Simulation summary

sodium nickel cobalt oxide (NaNi2CoO6) in C2/m | HSE06 hybrid DFT | theoretical lowest direct bandgap 2.65 eV
AgMo3O6(PO4)2 in P2_1/m | r2SCAN+U | atomic volume 12.8 Å³/atom; vs measured: volume = 12.81 Å³/atom (diffraction)